According to DFT-r2SCAN, antiperovskite Y3TlC has an average volume per atom of 23.7 Å3/atom.

According to r2SCANh, Ni5O6 in C2/m has an average volume per atom of 9.4 Å3/atom.

At the DFT-r2SCAN level, YMg2Fe9 in R-3m shows an average volume per atom of 14.7 Å3/atom.

At the DFT-r2SCAN level, Sc3TaH8 in I4/mmm shows an average volume per atom of 8.5 Å3/atom.

At the r2SCAN+U+rVV10 level, β-Ni2P2O7 shows an average volume per atom of 10.4 Å3/atom. In the lab, Ni2P2O7 (P21/c) shows a volume of 10.71 Å³/atom (diffraction).

According to DFT-r2SCAN, Li2Fe(CO3)2 in P2_1/c has an average volume per atom of 12.8 Å3/atom.

According to DFT-r2SCAN, Co2Ga2Ge in P-3m1 has an average volume per atom of 13.3 Å3/atom.

At the r2SCAN+rVV10 level, Bi2GeTe4 in R-3m shows an average volume per atom of 32.6 Å3/atom. As measured, it has a volume of 29.61 Å³/atom (diffraction).